Computed values

compound	symmetry	case	measured	theory	remark	result
LaFeAl2O6	I-42m	-	-	PET-OMat-S (machine-learned potential)	not the ground state	minimum optical phonon frequency ω_min at the Γ point (imaginary modes negative) -220.4 cm⁻¹
Hg2SSe	R-3m	-	-	PBE	-	volume per atom 23 Å³ per atom
HfSnS4	-	sheet, +4.5% uniaxial strain along a shortest lattice vector	-	LDA	-	EA 6.4 eV
InGa2SbAs2	P3m1	-	-	LDA	-	enthalpy of formation -0.2 eV per atom
MgAlSe2I	P2/m	-	-	TPSS	-	minimum optical phonon frequency ω_min at the Γ point (imaginary modes negative) 45.94 cm⁻¹
BAlN2	P3m1	-	-	GW (G0W0 from PBE)	-	calculated lowest direct band-gap energy E_dir 6.490 eV
Ba2FeSnO6	Fm-3m	-	-	PBEsol	-	enthalpy of formation -2.1 eV per atom
TiAl2	Cmmm	+2.4% uniaxial strain along [100]	unstrained TiAl2 (Cmmm): volume 16.09 Å³/atom (diffraction)	PET-OMat-S (machine-learned potential)	-	volume per atom 16 Å³ per atom
WVS2Se2	P-6m2	uniaxial strain ∥ [1-100]: -2%	-	LDA	-	near-Fermi-level density of states (DOS, window half-width ≈ 0.2 eV) 0.560 states/eV per atom; maximum site-projected spin moment 0.000 μB
AlGa3O6	Cm	+2% biaxial strain in (010), no Poisson relaxation	Al0.5Ga1.5O3 (alloy, monoclinic beta, C2/m): band gap 5.15 eV (film, XPS energy loss onset)	PBE+D3(BJ)	-	calculated band gap 2.4 eV
PtNi3GeSi3	Pm	-	-	SevenNet-l3i5 (machine-learned potential)	-	minimum optical phonon frequency ω_min at the Γ point (imaginary modes negative) 83.53 cm⁻¹
MnFe2	Fmmm	biaxially strained by -0.8% in the (010) plane	-	PBE	-	a-axis lattice constant 2.774 Å; b 4.006 Å; cell length c 11.97 Å; density ρ 8.316 g/cm3; mean nearest-neighbor separation 2.424 Å; smallest first-neighbour distance of iron 2.424 Å